Simulation summary

DFT (r2SCAN) gives RbBiO₂ (C2/c, monoclinic) a shear modulus of 16 GPa and an E of 39 GPa.
TASK predicts that T2-MgAl2C2 (P-3m1) has a calculated energy difference ΔE_g between the smallest direct and fundamental band gaps in TASK of 1.31 eV.
r2SCAN+rVV10 predicts that the (100) surface of Ba3SrZr4O12 (I4/mmm) (remark: from the mean of two faces 1.5 eV apart) has a semilocal electron affinity χ = E_vac − E_C of 1.12 eV and a semilocal IP of 4.86 eV.
DFT (r2SCAN) gives magnesium in an interstitial position (Mgᵢ) in ordered Sn₀.₁₂₅Ge₀.₈₇₅ (P-43m, cubic) (remark: sensitive to the k-mesh) a binding energy E_b of one inserted Mg atom of -1.71 eV and a voltage on addition of one Mg atom of -0.85 V.
DFT (r2SCAN) gives GdFe₂Si₂ (I4/mmm, tetragonal) a mean energy for a set of vacant lattice sites of 2.31 eV.
r2SCAN+rVV10 gives Sc₃Al₂B₂ (Cmmm, orthorhombic) an elongation of the equilibrium crystal habit of 1, a flatness of the equilibrium crystal habit of 1.173, a Wulff area fraction of the main facet family of 24 %, a Wulff-averaged surface energy of 1.99 J/m^2, a formation energy of a 5 nm nanoparticle of -0.410 eV per atom and an equilibrium crystal shape (ECS) sphericity Ψ of 0.95.
DFT (r2SCAN) gives Lu₂Co₃Al (R-3m, rhombohedral) (remark: the magnetic order is undecided) a largest atomic magnetic moment of 1.61 Bohr magnetons, a J_s of 0.48 T, a magnitude of the spin polarization at the Fermi level of 28 % and an energy gain of the FM state over the most stable alternative spin configuration of 2 meV per magnetic atom.
DFT (r2SCAN) predicts that zinc blende ZnO has a volume per atom of 12 Å³/atom. Experimentally, ZnO (P63mc) has a volume of 11.90 Å³/atom (298 K, diffraction).
r2SCAN+rVV10 gives a (011) slab of NaCdBi (Pnma, orthorhombic) a workfunction of 3.2 eV.
derived from HSE06, and from the study of doping limits (r2SCAN+rVV10, against HSE06's band edges) predicts that Ag3SbS3 (P21/c) has a doping-limit window width of 1.16 eV.
r2SCAN+rVV10 gives ZrBr (R-3m, rhombohedral) an elongation of the equilibrium crystal habit of 1, a flatness of the equilibrium crystal habit of 6.01, a Wulff area fraction of the main facet family of 74 %, a Wulff-averaged surface energy of 0.35 J/m^2, a formation energy of a 5 nm nanoparticle of -1.069 eV per atom and an equilibrium crystal shape (ECS) sphericity Ψ of 0.58.
DFT (r2SCAN) predicts that CsAlO2 (Fd-3m) has a mass per unit volume of 4.75 g cm⁻³, a formation energy with respect to competing phases of -161 meV atom⁻¹ and a cohesive energy of the solid of 5.26 eV per atom.
r2SCAN+U gives TiW7Si16O48 (C2) an incompressibility of 97 GPa.
RPBE gives a (100) slab of CaMg₈Ni₄ (I4/mmm, tetragonal) (slab: large) a RPBE adsorption energy of H of -0.60 eV, a DFT-RPBE CO adsorption energy of -1.618 eV and a RPBE-calculated ΔE_ads(H) − ΔE_ads(CO) of 1.02 eV.
DFT (r2SCAN) predicts that LuZr₅Ge₄ (P4/m, tetragonal) (remark: the magnetic order is undecided) has a largest atomic magnetic moment of 0.10 Bohr magnetons, a J_s of 0.05 T, a magnitude of the spin polarization at the Fermi level of 11 % and an energy gain of the FM state over the most stable alternative spin configuration of 2 meV per magnetic atom.
r2SCAN+rVV10 predicts that a (110) slab of CaSnSe₂ (P4/mmm, tetragonal) has a surface formation energy of 0.5 J/m^2.
hybrid DFT (HSE06) gives SnO (Cmcm, orthorhombic) a calculated smallest direct gap of 1.99 eV. In experiments on SnO (P4/nmm), the smallest direct gap is 2.27 eV.
DFT (r2SCAN) gives PuNbO4 (C2/c) a minimum optical phonon frequency at q = 0 of -96 cm^-1.
DFT (r2SCAN) predicts that the (103) surface of PrPd2Si2 (I4/mmm) has a surface formation energy of 1.3 J/m^2.
r2SCAN+rVV10 gives MnPt₂Se₆ (C2/m, monoclinic) (remark: the magnetic order is undecided) a magnetic moment per atom of 0.3 μ_B/atom.
DFT (r2SCAN) predicts that NaHg₃ (P6₃/mmc, hexagonal) has a shear modulus of 6 GPa and an E of 17 GPa.
DD-r2SCANH with spin-orbit coupling predicts that NaIn₃As₂Se₂ (P-4m2, tetragonal) has a difference between the lowest direct and fundamental band gaps (E_dir − E_g) in DD-r2SCANH of 0.00 eV.
DFT (r2SCAN) gives a (100) slab of SrAu₂Al₅ (Immm, orthorhombic) a surface formation energy of 1.0 J/m^2.
DFT (r2SCAN) predicts that Ta₄CoGe (I422, tetragonal) (spin-unpolarized) has a mass per unit volume of 14.76 g cm⁻³, a cohesive energy of the solid of 7.04 eV per atom and a D(E_F) of 0.844 per eV per atom.
DFT (r2SCAN) gives Cs₃BP₂ (C2/c, monoclinic) a magnetic moment per atom of 0.0 μ_B/atom.
r2SCAN+U predicts that ScV2O6 (C2/m) has an incompressibility of 140 GPa.
HSE06 with spin-orbit coupling where it matters, at 300 K predicts that LuScN₂ (R-3m, rhombohedral) has an n-type DOS effective mass m_d* at the HSE06 level of 0.65 mₑ.
DFT (r2SCAN) predicts that a (110) slab of HfZn (Pm-3m, cubic) has a workfunction of 4.3 eV.
DFT (r2SCAN) predicts that a (0001) slab of Er₃Ni₇Be₂ (R-3m, rhombohedral) (spin-unpolarized) has a surface formation energy of 1.9 J/m^2.
the study of a defect (r2SCAN, against HSE06's band edges) predicts that indium incorporated on the bismuth sublattice (InBi) in Bi₂Mg₄O₉ (P-3c1, trigonal) has a defect formation energy at mid-gap under the most favorable growth conditions of 3.06 eV.
r2SCAN+rVV10 gives orthorhombic SrNbO₃ a volume per atom of 13 Å³/atom. In the lab, SrNbO3 (Pnma) shows a volume of 13.07 Å³/atom (diffraction).
DFT (r2SCAN) predicts that the (100) surface of Ca(SeCN)2 (C2/c) has a semilocal IP of 6.42 eV and a semilocal electron affinity χ = E_vac − E_C of 3.03 eV.